Simulation summary

CdMg$_4$O$_5$ (space group #119); B3LYP; computed lowest direct band-gap energy E$_{dir}$ 3.754 eV
WMoSe4 (space group P-6m2), +1.6% biaxial strain in the (0001) plane; vdW-DF; computed lowest direct band-gap energy E$_{dir}$ 1.191 eV; vs experiment: unstrained WMoSe4 (alloy, P63/mmc): smallest direct gap = 1.56 eV (optical absorption at room temperature)
Mg3ZnO4 (space group Cmmm); GW (G0W0@PBE); computed lowest direct band-gap energy E$_{dir}$ 5.334 eV
O$_6$SnSr$_2$Ti (space group #225), -1.2% uniaxial strain along [110]; GGA-PBEsol; computed lowest direct band-gap energy E$_{dir}$ 3.177 eV